DFT results

compound  space group  expt.  functional  elastic Debye temperature [K]
Hf2GaP  Cmcm  -  DFT (PBEsol)  307.2
triclinic cesium gallium fluoride Cs₃GaF₆  P1̄, no. 2  -  PET-MAD-S 1.6+D3(BJ) (machine-learned potential)  141.0
triclinic CaInGaTe₂S₂  P1, no. 1  -  DFT (PBEsol)  182.4
tetragonal HfTaNb intermetallic  I4mm, no. 107  HfTaNb (alloy, Im-3m): Debye temperature 189 K (calorimetric, relaxation calorimetry)  DFT (PBEsol)  240.6
Hg3Zn3S4Te2  Cm  -  PET-OMat-S (machine-learned potential)  195.7
tetragonal YScSb₂O₈  I4̄m2, no. 119  -  HISS  458.5
B2CS  I-42d  -  DFT (LDA)  1347
tetragonal nickel copper silicide Ni₂CuSi  I4/mmm, no. 139  -  DFT (PBEsol)  442.4